First-principles data

Cd2 Mg1 Se3 (space group P-3m1), (10-10) surface plane, 10.3 Å thick by DFT-HSE06 → calculated band gap 1.14 eV
Ac2 Co1 O6 Sn1 (space group C2/m) by DFT-HSE06 (remark: not the ground state) → calculated widest gap near the Fermi level 3.782 eV, calculated gap between filled and empty levels 3.782 eV, largest spin moment on one atom 2.692 μB
Mg2 Se1 Te1 (space group P4/mmm) by DFT-PBEsol → shear modulus (Hill average) 37.11 GPa, Young's modulus (Hill average) 91.18 GPa, elastic constant C11 105.4 GPa, elastic constant C12 33.55 GPa, elastic constant C13 28.47 GPa
rocksalt CaO (space group Fm-3m), Ge_{O} defect, doped with 3.7% germanium by PBEsol+SOC → net spin moment of the cell 1.987 μB, largest spin moment on one atom 0.662 μB, largest orbital moment on one atom, in size 0.165 μB
orthorhombic PtGe, (110) surface plane, 4.7 Å thick by DFT-HSE06 → calculated band gap 0.00 eV; vs lab value: bulk PtGe (B31, Pnma): band gap = 0 eV (a metal, no gap)
CsRbTe (space group P4/nmm), neutral Te vacancy, 24-atom cell by RS-DDH (remark: doubtful) → calculated widest gap near the Fermi level 1.822 eV
In1 Na2 S4 Tl1 (space group P2/m), Cd_{Tl} defect, 1/4 substitution by DFT-PBEsol → substitution energy 0.02 eV
Mo1 Zn2 Zr3 (space group Cmmm) by DFT-HSE06 → energy of formation -0.21 eV/atom
Ge1 Te1, Ge_{Te}^{×} defect in a sheet, tellurium-rich, 32 atoms/cell by DFT (LDA) (remark: doubtful: it includes the strain energy of another functional's geometry) → defect formation energy 1.18 eV
C2 Mg1, (110)-oriented slab, approximately 14 Å thick, with Ge on the outermost C sites by WC → electron affinity 3.87 eV
Ag1 Au1 Pd1 Sc1 (space group I-4m2), Ag_{Sc}^{×} defect, 32-atom supercell, referenced to the pure elements by r2SCAN+SOC (remark: doubtful: it includes the strain energy of another functional's geometry) → defect formation energy 2.06 eV
Ga1 Hg1 Sb1 Te1 (space group R3m), (11-20) surface plane, 4.4 Å thick by N12-SX → ionization energy 5.23 eV
Fe1 Ir2 Ti3 (space group P4/mmm), (101) surface plane, 14.0 Å thick by r2SCAN+rVV10 → surface energy 3.06 J/m2
BaCuAlSi2 (space group I-4m2), (100) surface, 4.3 Å film by DFT-r2SCAN → surface energy 0.82 J/m2
Cr8Ru (space group I4/mmm), (110) surface, 12.1 Å film by DFT-PBEsol → surface energy 3.73 J/m2
Rb4PtAsP (space group C2/m) by DFT-PBEsol → volume 37.8 Å³/atom
Ca2 Li1 O6 Re1 (space group C2/m), V_{Li}^{×} defect, 40 atoms/cell by r2SCAN+D3(BJ) (remark: doubtful: the moment doesn't fit the electron count, so bands are partly filled on this k-mesh) → net spin moment of the cell 0.837 μB, largest spin moment on one atom 0.063 μB
SrZr2Pt2 (space group I4/mmm), neutral Zr interstitial, 25-atom cell by DFT-HSE06 (remark: doubtful: the average over energy may be far from the value at the Fermi level itself, and can even change the other way) → density of states within about 0.4 eV of the Fermi level 0.482 states/eV per atom
Pd1 Rh4 V5 (space group P4/mmm) by PET-OMAD-S (machine-learned potential) → shear modulus (Hill average) 99.47 GPa, Young's modulus (Hill average) 260.6 GPa, elastic constant C11 412.9 GPa, elastic constant C12 84.70 GPa, elastic constant C13 180.0 GPa, elastic constant C33 344.7 GPa
Mg4SeTe3 (space group R3m), (11-20) surface, 4.5 Å film by HSEsol → calculated band gap 3.73 eV
LaAgSeTe (space group R-3m), (11-20) surface, 7.1 Å film by DFT (LDA) (remark: doubtful: it includes the strain energy of another functional's geometry) → surface energy 0.55 J/m2
Cd7 Hg2 S4 Se6 Zn1 (space group Cm) by PET-OMAD-S (machine-learned potential) → energy of formation -0.51 eV/atom
geikielite (MgTiO3) (space group R-3), Ag_{Mg} defect, 1/8 substitution by AM05 (remark: doubtful: it includes the strain energy of another functional's geometry) → substitution energy 6.49 eV
Co1 Fe2 Ni1 Pt2 (space group Amm2) by GAM → net moment 1.58 μB/atom
C1 Hf4 N3 (space group P-3m1), (10-10) surface plane, 13.6 Å thick by rev-vdW-DF2 (remark: doubtful: it includes the strain energy of another functional's geometry) → surface energy 2.70 J/m2
Cs2 I3 K1 (space group P-3m1), (11-20) surface plane, 5.2 Å thick by DFT-HSE06 → calculated band gap 4.66 eV
Al8 Ti1 (space group I4/mmm), (001) surface plane, 5.8 Å thick by PET-MAD-S 1.6 (machine-learned potential) → surface energy 1.34 J/m2
Cu1 Hf1 Ni2 (space group I4/mmm), (100) surface plane, 5.6 Å thick by DFT-HSE06 (remark: doubtful: it includes the strain energy of another functional's geometry) → surface energy 2.20 J/m2
Al1 Lu1 Si1 (space group Cmcm) by DFT-r2SCAN → volume 18.3 Å³/atom
Ag1 F6 Fr2 K1 (space group Fm-3m), V_{F}^{×} defect, 30 atoms/cell by DFT-r2SCAN → largest shift of a host atom 0.278 Å
Cu2HgSnS2Se2 (space group Fmm2), Cl substituting for Se, 25% Cl by MS-B86bl → calculated gap between filled and empty levels 0.000 eV
Eu1 H2 (space group Pnma) by DFT-PBEsol → volume 12.4 Å³/atom; vs lab value: volume = 14.20 Å³/atom (diffraction)